Volume: calculated and measured

AlSO2Cl3 (P-1). Calculations give 22.33 Å³/atom with r2SCAN+D4 and 21.8 Å³/atom with r2SCAN+rVV10. Experiment gives 22.58 Å³/atom (168 K, diffraction).

antifluorite Li2Se (Fm-3m). Calculations give 17.27 Å³/atom with RPBE+D3, 18.14 Å³/atom with rVV10, 17.52 Å³/atom with DFT (PBEsol), 17.85 Å³/atom with optB86b-vdW, 17.88 Å³/atom with DFT (r2SCAN), 17.66 Å³/atom with r2SCAN+rVV10, 17.53 Å³/atom with r2SCAN+D3(BJ) and 16.92 Å³/atom with DFT (LDA). In the lab it is 18.05 Å³/atom (diffraction).

C8H10O4 (P21/c). Calculations give 8.53 Å³/atom with r2SCAN+rVV10. In the lab it is 9.38 Å³/atom (293 K, diffraction).

KCaBe2(BO3)2F (P-31c). Calculations give 10.76 Å³/atom with DFT (r2SCAN). In the lab it is 10.73 Å³/atom (293 K, diffraction).

delta-TiCu. Calculations give 14.29 Å³/atom with hybrid DFT (HSE06), 13.76 Å³/atom with vdW-DF-cx, 13.66 Å³/atom with DFT (PBEsol), 14.43 Å³/atom with MACE-MPA-0 (machine-learned potential), 14.02 Å³/atom with DFT (r2SCAN), 14.35 Å³/atom with DFT (PBE), 13.14 Å³/atom with DFT (LDA) and 14.25 Å³/atom with PW91. Experiment gives 14.08 Å³/atom (diffraction).

Au2S (Pn-3m). Calculations give 25.96 Å³/atom with CHGNet 0.3.0 (machine-learned potential), 23.92 Å³/atom with DFT (PBEsol), 23.85 Å³/atom with PET-OMAD-S (machine-learned potential), 25.69 Å³/atom with DFT (PBE), 24.87 Å³/atom with hybrid DFT (HSE06), 24.04 Å³/atom with HSEsol, 24.48 Å³/atom with rSCAN and 24.68 Å³/atom with rMS-RPBEl. In the lab it is 21.09 Å³/atom (diffraction).

rutile ZnF2 (P42/mnm). Calculations give 12.66 Å³/atom with revPBE, 12.2 Å³/atom with DFT (PBE), 11.18 Å³/atom with DFT (LDA), 11.45 Å³/atom with r2SCAN+D4, 12.44 Å³/atom with BEEF-vdW, 12.15 Å³/atom with revPBE+D3, 11.77 Å³/atom with hybrid DFT (HSE06) and 11.61 Å³/atom with DFT (PBEsol). Experiment gives 11.56 Å³/atom (293 K, diffraction) and 11.55 Å³/atom (diffraction).

V3Te4 (C2/m). Calculations give 21.09 Å³/atom with DFT (LDA), 23.86 Å³/atom with r2SCAN+rVV10, 21.04 Å³/atom with DFT (PBEsol), 24.52 Å³/atom with DFT (r2SCAN) and 23.34 Å³/atom with DFT (PBE). Measurements give 22.29 Å³/atom (diffraction).

C6H6N10O8 (P-1). Calculations give 9.69 Å³/atom with r2SCAN+rVV10. Measurements give 10.20 Å³/atom (153 K, diffraction).

SrZn11 (I41/amd). Calculations give 15.66 Å³/atom with r2SCAN+rVV10 and 15.9 Å³/atom with DFT (r2SCAN). Experiment gives 16.61 Å³/atom (298 K, diffraction).

C4H18Cl4CoN8O4 (P21/c). Calculations give 9.9 Å³/atom with r2SCAN+rVV10. In the lab it is 10.38 Å³/atom (293 K, diffraction).

Ca3Rh4Al12 (P63/mmc). Calculations give 16.85 Å³/atom with DFT (r2SCAN). In the lab it is 16.95 Å³/atom (293 K, diffraction).